Calculations on a neutral missing La atom in La$_2$BiO$_2$ [I4/mmm, tetragonal] (25-atom cell) with PBEsol (remark: doubtful) yield a density of states N(E) averaged over approximately E$_F$ ± 0.4 eV of 0.288 states/eV per atom.
Calculations on W at the Ti position (3-fold site) in ordered TiTe$_{0.25}$S$_{0.75}$ [P$\bar{6}$m2, hexagonal] (6.25% W) with r²SCAN yield a lattice constant a of 3.364 Å, a c-axis lattice parameter of 13.29 Å, an average distance from the dopant site to its 3 nearest neighbors of 2.467 Å and a volumetric strain based on volume per atom of -0.403 %.
With PBE, we obtain for a sheet of InBiSb$_4$Se$_6$Te$_3$ a calculated energy band gap of 0.70 eV.
With WC, we obtain for the (100) surface of GeSiO4 [Cmmm] (6.1 Å film) an ionisation energy of 8.13 eV.
With WC, we obtain for ThCr2Si2-type SrCo$_2$P$_2$ a density of states N(E) averaged over approximately E$_F$ ± 0.2 eV of 0.714 states/eV per atom, a spin polarization P close to the Fermi level of 28.82 % and a maximum spin magnetic moment on a single atom of 0.315 Bohr magnetons.
With CHGNet 0.3.0 (machine-learned potential), we obtain for CoPd (11$\bar{2}$0) [R$\bar{3}$m, rhombohedral] (6.7 Å film) a surface energy of 1.28 J m-2.
With PBE, we obtain for In2GaAlAs2N2 [Pm] a calculated energy band gap of 0.00 eV.
With MACE-MPA-0+D3(BJ) (machine-learned potential), we obtain for Te$_3$SeO$_{12}$ [P$\bar{1}$, triclinic] a polycrystalline shear modulus in the Voigt-Reuss-Hill approximation of 87.15 GPa, a VRH Young's modulus of 210.4 GPa, a highest Γ-point phonon frequency of the simulation cell of 794.2 cm^-1, an excess enthalpy over a mechanical mixture of Pnma TeO$_3$ and Pnma SeO$_3$ of 9.543 meV per atom, a ν (Hill average) of 0.207 and a longitudinal sound velocity v$_l$ (polycrystalline) of 6.353 km s⁻¹.
With PBE, we obtain for the (11-20) surface of CoNiCu [P3m1] (6.3 Å film) a vacuum work function of 4.43 eV.
Calculations on a neutral Cd-on-Au antisite (13-fold site) in Au5Cd8 [I-43m] (26-atom cell) with PBE (remark: doubtful) yield a density of states N(E) averaged over approximately E$_F$ ± 0.4 eV of 0.181 states/eV per atom.
With PBE+D3(BJ), we obtain for a neutral missing Sn atom (site 1 of 2) in TiSn$_2$S$_3$Se$_3$ [P3m1, trigonal] (36-atom cell) an average outward breathing displacement of the defect's nearest neighbours of -0.211 Å and a maximum host-atom displacement of 1.252 Å.
With rVV10, we obtain for BaPtSi$_3$ [I4mm, tetragonal] a density of states N(E) averaged over approximately E$_F$ ± 0.4 eV of 0.331 states/eV per atom.
With LDA, we obtain for As at the Si position in C54 titanium disilicide [Fddd, orthorhombic] (under +2.4% of biaxial strain in the (001) plane, 1 in 24) a density of states N(E) averaged over approximately E$_F$ ± 0.4 eV of 0.350 states/eV per atom.
Calculations on a neutral O interstitial in SnO [Pmn21] (under +2.4% of biaxial strain in the (010) plane, 32-atom cell, Sn-rich) with MACE-MPA-0 (machine-learned potential) (remark: doubtful: it includes the strain energy of another functional's geometry) yield an energy of formation of 1.26 eV.
With PBE, we obtain for NaAg$_4$Br$_5$ (1 0 0) [C2/m, monoclinic] (6.0 Å film) a calculated lowest direct bandgap of 1.228 eV.
With PBE, we obtain for HfSiZrTiO$_8$ [Pmm2, orthorhombic] a volume per atom of 17.9 Å^3/atom.
Calculations on D03 Fe$_3$Co (1 1 0) [Fm$\bar{3}$m, cubic] (8.0 Å film) with PBE yield a mean nearest-neighbor separation of 2.433 Å, a slab thickness d between the centres of the outermost atoms of 6.122 Å and a shortest interatomic distance of 2.393 Å.
Calculations on the (001) surface of Ag [Fm-3m] (12.2 Å film) with PBEsol yield a density of states N(E) averaged over approximately E$_F$ ± 0.2 eV of 0.287 states/eV per atom.
Calculations on CuAl$_3$ (0 1 0) [C2/m, monoclinic] (7.0 Å film) with PBEsol (remark: doubtful: the k-mesh, or the interpolation on it, may be too coarse) yield a density of states N(E) averaged over approximately E$_F$ ± 0.2 eV of 0.406 states/eV per atom.
With LDA, we obtain for Sb at the Ge position in Si$_4$C$_3$Ge [Amm2, orthorhombic] (1 in 4) a density of states N(E) averaged over approximately E$_F$ ± 0.4 eV of 0.099 states/eV per atom.
With PET-OMat-S (machine-learned potential), we obtain for RuFe$_2$ (1 0 0) [Fmmm, orthorhombic] (5.7 Å film) a surface energy of 2.52 J m-2.
Calculations on As at the Se position in cubic palladium diselenide (1 in 16) with PW91 (remark: doubtful: it includes the strain energy of another functional's geometry) yield a substitution energy E$_{sub}$ of -0.23 eV.
Calculations on F substituting for O (next to 1 Nb) in Ba2FeNbO6 [P4/mmm] (8.33% F) with PBE yield a density of states N(E) averaged over approximately E$_F$ ± 0.4 eV of 0.225 states/eV per atom, a spin polarization P close to the Fermi level of -56.68 %, a net spin magnetic moment per cell of 7.989 Bohr magnetons and a maximum spin magnetic moment on a single atom of 3.484 Bohr magnetons.
When PbS (Fm-3m) is measured, the ionisation energy is 5 eV (photoemission threshold). With PBEsol, we obtain for the (001) surface of galena (PbS) [Fm-3m] (9.0 Å film) an ionisation energy of 4.42 eV.
Calculations on Y$_2$Sc$_2$InN$_5$ [C2/m, monoclinic] with HSE06 yield a calculated lowest direct bandgap of 2.315 eV.
Calculations on Li$_4$CaN$_2$ (1 1 0) [I4$_1$/amd, tetragonal] (4.0 Å film) with MACE-MPA-0+D3(BJ) (machine-learned potential) yield a surface energy of 1.89 J m-2.
Calculations on Mg$_3$ZnSe$_2$S$_2$ [P4/mmm, tetragonal] with PBEsol (remark: doubtful) yield a density of states N(E) averaged over approximately E$_F$ ± 0.4 eV of 0.047 states/eV per atom.
With PBE, we obtain for the (001) surface of Ta6Mo [C2/m] (21.7 Å film) a vacuum work function of 3.83 eV.
With PBEsol, we obtain for Ge$_2$BiSbTe$_5$ (0 1 0) [Cm, monoclinic] (6.1 Å film) an ionisation energy of 4.50 eV.
With r²SCAN, we obtain for YNbO$_4$ (yttrium orthoniobate) [P2/c, monoclinic] a mean bond length at the Y site for 8-fold coordination of 2.363 Å.
As measured, bulk SnO2 (rutile, P42/mnm) has a band gap of 3.8 eV (powder, UV-vis-NIR diffuse reflectance). Calculations on the (0001) surface of SnO2 [P3121] (10.6 Å film) with r²SCAN yield a calculated lowest direct bandgap of 2.353 eV.
With MACE-MPA-0 (machine-learned potential), we obtain for GeSi5 [C2/m] a bulk modulus of 83 GPa.